1. Ca₂Cl₃Br (P-6m2, no. 187): GW (G0W0 from PBE) calculated bandgap energy 6.67 eV
2. ScAl2GaO6 (R3): GW (G0W0 from PBE) calculated bandgap energy 6.68 eV
3. manganous iodide (C2/m, no. 12): HSEsol calculated bandgap energy 3.27 eV; vs experiment: MnI2 (P-3m1): band gap 4.4 eV (film, 1 layer, scanning tunnelling microscopy and spectroscopy)
4. LiMn3Fe2O8 (R3m), at 1.5 GPa: GGA-PBEsol calculated bandgap energy 0.00 eV
5. KCrS2 (R-3m), no spin: r2SCAN meta-GGA calculated bandgap energy 0.00 eV
6. AlB₂N₃ (Amm2, no. 38): PBE+D3(BJ) calculated bandgap energy 2.27 eV
7. PtCoRu₂Si₈ (P2/m, no. 10): r²SCAN+rVV10 calculated bandgap energy 0.00 eV
8. PdNb2S6, sheet: GGA-PBE calculated bandgap energy 0.00 eV
9. CdKAs (P4/nmm, no. 129): DFT-LDA (remark: doubtful: the gap is so narrow that the bands may be crossed or inverted) calculated bandgap energy 0.13 eV
10. hafnium zirconate (P-4m2, no. 115), under uniaxial strain of +3% in the [001] direction: HSE06@PBE calculated bandgap energy 6.36 eV
11. In₂TeS (Ama2, no. 40), under 2 GPa pressure: DFT-LDA calculated bandgap energy 0.00 eV
12. Co₂LaCeSi₂ (P4mm, no. 99), biaxially strained by +0.5% in the (001) plane: GGA-PBE calculated bandgap energy 0.00 eV
13. Pt₆Zr₅Hf₅ (Amm2, no. 38): r2SCAN meta-GGA calculated bandgap energy 0.00 eV
14. Ir2Cu (I4/mcm): GGA-PBE calculated bandgap energy 0.00 eV
15. SnSSe, 2D sheet, uniaxial ε = -2.4% along the shortest lattice translation: r2SCAN meta-GGA calculated bandgap energy 1.10 eV
16. ZnBi2TiO6 (Amm2): HSE06 hybrid DFT calculated bandgap energy 4.04 eV
17. In₄BrClI₂ (Cm, no. 8), under 0.5 GPa pressure: GGA-PBEsol calculated bandgap energy 0.81 eV
18. In₂NAs (R3m, no. 160), biaxially strained by -3% in the (0001) plane: GGA-PBE calculated bandgap energy 0.00 eV
19. SnGe₂Si₂ (R3m, no. 160), under 2 GPa pressure: r²SCANh calculated bandgap energy 0.62 eV
20. Ge3SiO8 (C2/m): HSE06 hybrid DFT calculated bandgap energy 3.80 eV
21. spinel zinc indate (Fd-3m, no. 227): GGA-PBEsol calculated bandgap energy 1.24 eV
22. Pb₂TlIr₂ (P-3m1, no. 164), under uniaxial strain of +1.2% in the [0001] direction: GGA-PBEsol calculated bandgap energy 0.00 eV
23. In₂PBr (Pmn2₁, no. 31), under uniaxial strain of +3% in the [100] direction, other dimensions fixed: HSE06@PBE (remark: doubtful: the k-points may have missed a band edge, or a crossing of bands) calculated bandgap energy 0.76 eV
24. TiSiC2 (R3m), +2% biaxial strain in the (0001) plane: GGA-PBEsol calculated bandgap energy 1.28 eV
25. InGaAsSb (P3m1, no. 156), biaxially strained by +1.5% in the (0001) plane: HSEsol calculated bandgap energy 0.00 eV
26. ZnCuO₂ (P4/nmm, no. 129): rev-vdW-DF2 calculated bandgap energy 0.00 eV
27. diantimony trisulfide, 2D sheet: rVV10 calculated bandgap energy 0.76 eV
28. Hf₄C₃N (Pm-3m, no. 221): r2SCAN meta-GGA calculated bandgap energy 0.00 eV
29. Ta₂LiKO₆ (Pmm2, no. 25), under uniaxial strain of -1.6% in the [010] direction: GGA-PBE calculated bandgap energy 2.27 eV
30. Al₂In₂YN₅ (Cm, no. 8), under uniaxial strain of +2% in the [010] direction: HSE06@PBE calculated bandgap energy 2.21 eV
31. YGdBr₆, 2D sheet: HSE06 hybrid DFT calculated bandgap energy 5.38 eV
32. ZrRu3C (Pm-3m), +4.5% shear strain between [001] and [110]: optB88-vdW calculated bandgap energy 0.00 eV